First-principles data

r2SCAN gives SnPtS2Te2 (#44) a lattice constant a of 7.666 Å, a lattice constant b of 7.842 Å, a lattice constant c of 10.66 Å, a density of 6.563 g/cm³, a mean distance to the nearest neighbour of 2.561 Å and a shortest distance between two atoms of 2.463 Å.
Measurements on Nb2C (P-3m1) find a = 3.128, c = 4.974 Å (Mo2C type, pseudohexagonal) and a density of 7.85 g/cm³ (Mo2C type, x-ray). r2SCAN predicts that Nb2C (niobium hemicarbide) (#164) has a lattice constant a of 3.132 Å, a lattice constant c of 4.981 Å, a density of 7.761 g/cm³, a mean distance to the nearest neighbour of 2.197 Å and a shortest distance between two atoms of 2.197 Å.
In the lab, MnGa2S4 (I-4) shows a = 5.46 Å (single crystal, X-ray diffraction). r2SCAN predicts that defect chalcopyrite manganese gallium sulfide has a lattice constant a of 5.457 Å and a lattice constant c of 10.27 Å.